First-principles data

* SrMgAg2In2 [P-3m1], +3% shear strain between [1-100] and [0001]: GGA-PBEsol (remark: without LO-TO splitting) highest phonon wavenumber at q = 0 (without LO–TO splitting) 194 cm⁻¹
* ScIr2CuB2 [Cmmm]: GGA-PBEsol (remark: without LO-TO splitting) highest phonon wavenumber at q = 0 (without LO–TO splitting) 644 cm⁻¹
* AgGaSSe [R3m, No. 160]: r2SCAN+D3(BJ) (remark: without LO-TO splitting) highest phonon wavenumber at q = 0 (without LO–TO splitting) 336 cm⁻¹
* Zr5Zn [P-62m, No. 189]: PET-OMAD-S (machine-learned potential) (remark: without LO-TO splitting) highest phonon wavenumber at q = 0 (without LO–TO splitting) 186 cm⁻¹
* Na2LiTaS4 [P-42m], +2% uniaxial strain along [100]: HSE (remark: without LO-TO splitting) highest phonon wavenumber at q = 0 (without LO–TO splitting) 444 cm⁻¹
* V2WRu [Fm-3m, No. 225], 3 GPa: r²SCAN (remark: without LO-TO splitting) highest phonon wavenumber at q = 0 (without LO–TO splitting) 278 cm⁻¹
* MnBi2 [Pnnm, No. 58], at the lattice parameters of MnSb2: PET-OMat-S (machine-learned potential) (remark: without LO-TO splitting) highest phonon wavenumber at q = 0 (without LO–TO splitting) 301 cm⁻¹
* LaHgS2 [Pmma, No. 51], at the lattice parameters of LaAuS2: MACE-MPA-0 (machine-learned potential) (remark: without LO-TO splitting) highest phonon wavenumber at q = 0 (without LO–TO splitting) 309 cm⁻¹
* CdI2-type SiS2, uniaxial strain ∥ [11-20]: -0.5%: r2SCAN+D3(BJ) (remark: without LO-TO splitting) highest phonon wavenumber at q = 0 (without LO–TO splitting) 582 cm⁻¹; vs experiment: unstrained SiS2 (bulk chain structure of edge-sharing tetrahedra, Ibam): highest zone-centre phonon 630 cm⁻¹ (Raman)
* Ta3NbC2N2 [Pmm2, No. 25]: GGA-PBEsol (remark: without LO-TO splitting) highest phonon wavenumber at q = 0 (without LO–TO splitting) 615 cm⁻¹
* Cd4Hg3S6Se [R3m], at 1 GPa: PET-OMat-S (machine-learned potential) (remark: without LO-TO splitting) highest phonon wavenumber at q = 0 (without LO–TO splitting) 285 cm⁻¹
* HgZn3O4 [P-4m2, No. 115]: vdW-DF2 (remark: without LO-TO splitting) highest phonon wavenumber at q = 0 (without LO–TO splitting) 471 cm⁻¹
* ScHfRuNi [F-43m, No. 216]: MACE-MPA-0 (machine-learned potential) (remark: without LO-TO splitting) highest phonon wavenumber at q = 0 (without LO–TO splitting) 226 cm⁻¹
* InGaZnO4 [Imma]: r²SCAN (remark: without LO-TO splitting) highest phonon wavenumber at q = 0 (without LO–TO splitting) 647 cm⁻¹
* Ga2S2Te [I41md]: r²SCAN (remark: without LO-TO splitting) highest phonon wavenumber at q = 0 (without LO–TO splitting) 384 cm⁻¹
* KSnH [Ama2]: r²SCAN (remark: without LO-TO splitting) highest phonon wavenumber at q = 0 (without LO–TO splitting) 1530 cm⁻¹
* Y2C electride, (0001) biaxial strain, ε = -0.8%: r²SCAN (remark: without LO-TO splitting) highest phonon wavenumber at q = 0 (without LO–TO splitting) 410 cm⁻¹
* AgAlS2 [R-3m, No. 166]: GGA-PBEsol (remark: without LO-TO splitting) highest phonon wavenumber at q = 0 (without LO–TO splitting) 465 cm⁻¹
* LiNbIrGa [F-43m, No. 216]: BEEF-vdW (remark: without LO-TO splitting) highest phonon wavenumber at q = 0 (without LO–TO splitting) 458 cm⁻¹
* Co3Si [Pm-3m], +1.5% biaxial strain in the (111) plane: SevenNet-l3i5 (machine-learned potential) (remark: without LO-TO splitting) highest phonon wavenumber at q = 0 (without LO–TO splitting) 290 cm⁻¹
* MgCdHgSe3 [Cm, No. 8]: r²SCAN (remark: without LO-TO splitting) highest phonon wavenumber at q = 0 (without LO–TO splitting) 277 cm⁻¹
* Ni2AuIn [P4/mmm]: LDA (remark: without LO-TO splitting) highest phonon wavenumber at q = 0 (without LO–TO splitting) 236 cm⁻¹
* CuGaSe2 [P3m1, No. 156]: r²SCAN (remark: without LO-TO splitting) highest phonon wavenumber at q = 0 (without LO–TO splitting) 277 cm⁻¹; vs experiment: CuGaSe2 (chalcopyrite, I-42d): highest zone-centre phonon 273 cm⁻¹ (single crystal, E mode, Raman)
* LuScSe2 [P4/mmm]: HSE (remark: without LO-TO splitting) highest phonon wavenumber at q = 0 (without LO–TO splitting) 219 cm⁻¹
* Eu2PdCuP2 [P-6m2], on the lattice of Ca2PdCuP2: GGA-PBEsol (remark: without LO-TO splitting) highest phonon wavenumber at q = 0 (without LO–TO splitting) 368 cm⁻¹
* KNaTl2I4 [P2/m, No. 10], uniaxial strain ∥ [100]: -3%: r²SCAN (remark: without LO-TO splitting) highest phonon wavenumber at q = 0 (without LO–TO splitting) 129 cm⁻¹
* Cd2Si2P3As [C2, No. 5]: GGA-PBEsol (remark: without LO-TO splitting) highest phonon wavenumber at q = 0 (without LO–TO splitting) 473 cm⁻¹
* Cd3Zn5S5Se3 [P3m1, No. 156]: r²SCAN (remark: without LO-TO splitting) highest phonon wavenumber at q = 0 (without LO–TO splitting) 335 cm⁻¹
* ZrTiO4 [I41md, No. 109]: GGA-PBEsol (remark: without LO-TO splitting) highest phonon wavenumber at q = 0 (without LO–TO splitting) 786 cm⁻¹; vs experiment: ZrTiO4 (alloy, Pbcn): highest zone-centre phonon 799 cm⁻¹ (Raman spectroscopy)
* CdHg2Zn2S5 [I-4m2, No. 119], at the lattice parameters of CdHg2Zn2Se5: MACE-MPA-0 (machine-learned potential) (remark: without LO-TO splitting) highest phonon wavenumber at q = 0 (without LO–TO splitting) 232 cm⁻¹
* ReSi [P213]: GGA-PBEsol (remark: without LO-TO splitting) highest phonon wavenumber at q = 0 (without LO–TO splitting) 448 cm⁻¹
* LaAg2Al2 [I4/mmm, No. 139], uniaxial strain ∥ [110]: +3%: HSE (remark: without LO-TO splitting) highest phonon wavenumber at q = 0 (without LO–TO splitting) 341 cm⁻¹